DFT results

According to HSEsol, the (110) facet of Ca₃BaSe₄ [P4/mmm] (12.2 Å film) has a calculated bandgap of 2.87 eV.
According to DFT (PBEsol), the (100) facet of GeSi₃ [Pmmn] (11.7 Å film, hydrogen-capped) has an electron affinity of 3.68 eV.
At the r²SCAN+SOC level, a Lu substitutional on Ti (Lu_Ti) in L12 Rh₃Ti (25% Lu) shows a DOS near E_F (about ±0.4 eV) of 0.883 states/eV per atom.
At the HSE12 level, a sheet of HfSe2 [R-3m] (4 layers) shows a calculated bandgap of 1.36 eV. When bulk HfSe2 (P-3m1) is measured, the band gap is 1.0 eV (295 K, scanning tunnelling spectroscopy).